First-principles data

Ba3Zr2SnO9 [P4/mmm] by MACE-MPA-0+D3(BJ) (machine-learned potential) => bulk modulus 149 GPa
LuSbO4 [P21212] by WC => calculated smallest direct gap 1.450 eV
ordered MoS1.5Se0.5, sheet by DFT-LDA => mean electron mass 0.51 electron masses
trigonal Te [P3221] by PBE+D3(BJ) (remark: without LO-TO splitting) => top optical phonon 126 cm⁻¹ [measured: highest zone-centre phonon = 141 cm⁻¹ (Raman at room temperature)]
SnWO5 [Cm], +1.5% biaxial strain in the (001) plane, other dimensions held by GGA-PBEsol => mean electron mass 1.63 electron masses
In2GaSb3Te9, sheet by GGA-PBE (remark: doubtful: the gap is so narrow that the bands may be crossed or inverted) => calculated smallest direct gap 0.364 eV
LaYLuScO6 [R3] by GGA-PBEsol => volume 15.6 Å³ per atom
Pb2SnTiO6 [P21/c] by MACE-MPA-0 (machine-learned potential) => energy of formation -1.99 eV per atom